First-principles data

Calculations on As substituting for O (next to 2 Ge and 1 Pd) in a sheet of Pd2GeO6 (1 in 30) with HSE06 hybrid DFT yield a computed widest band gap in the vicinity of the Fermi level of 1.481 eV, a computed HOMO-LUMO energy gap ΔEHL of 1.481 eV, a total magnetization of the cell of 1 μB and a maximum local spin moment of 0.378 μB.

With DD-r²SCANH, we obtain for an Al substitutional on Ga (site 1 of 2) in rhombohedral InGa6P7 (R3) (8.33% Al doping) (remark: doubtful: the k-points may have missed a band edge, or a crossing of bands) a computed widest band gap in the vicinity of the Fermi level of 2.422 eV and a computed HOMO-LUMO energy gap ΔEHL of 2.422 eV.

With DD-r²SCANH, we obtain for Sb substituting for Se in Cd6SSe2Te3 (Pmm2) (1 in 4) a computed widest band gap in the vicinity of the Fermi level of 0.540 eV, a computed HOMO-LUMO energy gap ΔEHL of 0.000 eV, a total magnetization of the cell of 1 μB and a maximum local spin moment of 0.386 μB.

Calculations on Ti substituting for Al in Ga3AlP3Sb (Amm2) (1 in 4) with r²SCAN+rVV10 yield a computed widest band gap in the vicinity of the Fermi level of 0.323 eV and a computed HOMO-LUMO energy gap ΔEHL of 0.106 eV.

Calculations on a neutral Ba antisite on the La site in monoclinic BaLaAuTe3 (P21/m) (24-atom simulation cell) with HSE06 hybrid DFT (remark: doubtful) yield a computed widest band gap in the vicinity of the Fermi level of 0.901 eV.

With HSE06 hybrid DFT, we obtain for M-type gadolinium tantalate (C2/c) a computed widest band gap in the vicinity of the Fermi level of 5.561 eV, a computed HOMO-LUMO energy gap ΔEHL of 5.561 eV and a maximum local spin moment of 6.937 μB.

Calculations on a Sr substitutional on Fr in orthorhombic Fr2Pd3Te4 (Fmmm) (on 1 of 8 sublattice sites) with r2SCAN meta-GGA yield a computed widest band gap in the vicinity of the Fermi level of 0.576 eV and a computed HOMO-LUMO energy gap ΔEHL of 0.000 eV.

Calculations on orthorhombic La2TaN3O (Immm) with HSE06 hybrid DFT yield a computed widest band gap in the vicinity of the Fermi level of 1.267 eV and a computed HOMO-LUMO energy gap ΔEHL of 1.267 eV.

With RS-DDH, we obtain for AgCd2GaSe4 (I-42m) a computed widest band gap in the vicinity of the Fermi level of 1.481 eV and a computed HOMO-LUMO energy gap ΔEHL of 1.481 eV. As measured, AgCd2GaSe4 (Pmn21) has a band gap of 1.7 eV (293 K, optical absorption edge).

Calculations on triclinic Mg2Nb2O7 (P-1) with DFT-LDA yield a computed widest band gap in the vicinity of the Fermi level of 3.473 eV and a computed HOMO-LUMO energy gap ΔEHL of 3.473 eV.

With HSE06 hybrid DFT, we obtain for a Te substitutional on Cu in stannite copper cadmium tin sulfide (I-42m) (on 1 of 8 sublattice sites) a computed widest band gap in the vicinity of the Fermi level of 0.679 eV and a computed HOMO-LUMO energy gap ΔEHL of 0.000 eV. Experimentally, undoped Cu2CdSnS4 (I-42m) has a band gap of 1.41 eV.

Calculations on a Cd substitutional on In (next to 2 Sb and 2 Te) in tetragonal AgIn3Sb2Te2 (P-4m2) (on 1 of 12 sublattice sites) with HSE06 hybrid DFT yield a computed widest band gap in the vicinity of the Fermi level of 0.359 eV and a computed HOMO-LUMO energy gap ΔEHL of 0.000 eV.

With HSE12, we obtain for Sn substituting for Li in Li2O (Fm-3m) (6.25% Sn) (remark: doubtful) a computed widest band gap in the vicinity of the Fermi level of 1.346 eV. Experimentally, undoped Li2O (Fm-3m) has a band gap of 8.0 eV.

Calculations on a S substitutional on O (site 2 of 4) in rhombohedral Sc2ZnO4 (R3m) (on 1 of 16 sublattice sites) with DD-RSH-CAM yield a computed widest band gap in the vicinity of the Fermi level of 5.335 eV and a computed HOMO-LUMO energy gap ΔEHL of 5.335 eV.

Calculations on an Au substitutional on Cd (site 1 of 2) in monoclinic Cd2Zn5S7 (Cm) (on 1 of 4 sublattice sites) with r²SCAN+D3(BJ) yield a computed widest band gap in the vicinity of the Fermi level of 1.751 eV and a computed HOMO-LUMO energy gap ΔEHL of 0.000 eV.

Calculations on a neutral F vacancy defect in cubic potassium hexafluoronickelate(IV) (Fm-3m) (36-atom simulation cell) with HISS yield a computed widest band gap in the vicinity of the Fermi level of 4.301 eV, a computed HOMO-LUMO energy gap ΔEHL of 4.301 eV, a total magnetization of the cell of 1 μB and a maximum local spin moment of 0.842 μB.

Calculations on Se substituting for Cl in RbNbCl6 (R-3m) (1 in 24) with DD-r²SCANH yield a computed widest band gap in the vicinity of the Fermi level of 3.328 eV, a computed HOMO-LUMO energy gap ΔEHL of 3.328 eV, a total magnetization of the cell of 1 μB and a maximum local spin moment of 0.581 μB.

Calculations on a Nb substitutional on vanadium in monoclinic SrVSi2O7 (P21/m) (on 1 of 4 sublattice sites) with CAM-B3LYP (remark: doubtful: the run may have ended in a false, metastable or unconverged electronic or spin state) yield a computed widest band gap in the vicinity of the Fermi level of 5.594 eV, a computed HOMO-LUMO energy gap ΔEHL of 5.594 eV and a total magnetization of the cell of 2 μB.

Calculations on an In substitutional on Zn in orthorhombic Zn2CdTe3 (Cmc21) (8.33% In doping) with HSE06 hybrid DFT yield a computed widest band gap in the vicinity of the Fermi level of 1.628 eV and a computed HOMO-LUMO energy gap ΔEHL of 0.000 eV.

Calculations on a P substitutional on O (site 3 of 4) in monoclinic CaZrTi2O7 (C2) (on 1 of 21 sublattice sites) with r²SCAN+D3(BJ)-ATM (remark: doubtful) yield a computed widest band gap in the vicinity of the Fermi level of 1.384 eV.

With r2SCAN meta-GGA, we obtain for Mg2Cd3S4Se (R3m) a computed widest band gap in the vicinity of the Fermi level of 1.665 eV and a computed HOMO-LUMO energy gap ΔEHL of 1.665 eV.

With DFT (PBEsol), we obtain for cubic Sr6HfO8 (Fm-3m) a computed widest band gap in the vicinity of the Fermi level of 3.702 eV and a computed HOMO-LUMO energy gap ΔEHL of 3.702 eV.

With PBE0, we obtain for orthorhombic CaB2S4 (Cccm) a computed widest band gap in the vicinity of the Fermi level of 4.022 eV and a computed HOMO-LUMO energy gap ΔEHL of 4.022 eV.

With HSE06 hybrid DFT, we obtain for In substituting for Zn in BaLa2ZnS5 (I4/mcm) (1 in 4) a computed widest band gap in the vicinity of the Fermi level of 2.029 eV and a computed HOMO-LUMO energy gap ΔEHL of 0.000 eV.

Calculations on tetragonal AgInGeSe4 (I-4) with r2SCAN meta-GGA yield a computed widest band gap in the vicinity of the Fermi level of 1.358 eV and a computed HOMO-LUMO energy gap ΔEHL of 1.358 eV. Experiment gives AgInGeSe4 (tetragonal) a band gap of 1.58 eV.

With EV93, we obtain for monoclinic GeS2O8 (C2/m) a computed widest band gap in the vicinity of the Fermi level of 4.148 eV and a computed HOMO-LUMO energy gap ΔEHL of 4.148 eV.

With DFT (PBEsol), we obtain for a Se substitutional on As (site 3 of 5) in monoclinic In2Al4PAs5 (Cm) (on 1 of 15 sublattice sites) a computed widest band gap in the vicinity of the Fermi level of 1.106 eV and a computed HOMO-LUMO energy gap ΔEHL of 0.000 eV.

With DFT (PBEsol), we obtain for rhombohedral KNaSr2Br6 (R3) a computed widest band gap in the vicinity of the Fermi level of 4.455 eV and a computed HOMO-LUMO energy gap ΔEHL of 4.455 eV.

Calculations on a neutral Cu antisite on the Ag site in tetragonal Rb2AgCuBr4Cl2 (I4/mmm) (40-atom simulation cell) with DFT (PBEsol) yield a computed widest band gap in the vicinity of the Fermi level of 1.784 eV and a computed HOMO-LUMO energy gap ΔEHL of 0.000 eV.

With HISS, we obtain for an As substitutional on P in monoclinic H2MnPCO6 (C2/m) (on 1 of 4 sublattice sites) a computed widest band gap in the vicinity of the Fermi level of 5.346 eV, a computed HOMO-LUMO energy gap ΔEHL of 5.346 eV, a total magnetization of the cell of 20 μB and a maximum local spin moment of 4.489 μB.

With HSE06 hybrid DFT, we obtain for trigonal ordered Ga0.875Al0.125As (P3m1) a computed widest band gap in the vicinity of the Fermi level of 1.447 eV and a computed HOMO-LUMO energy gap ΔEHL of 1.447 eV.

With HISS, we obtain for an atomically thin sheet of calcium iodide a computed widest band gap in the vicinity of the Fermi level of 5.545 eV and a computed HOMO-LUMO energy gap ΔEHL of 5.545 eV.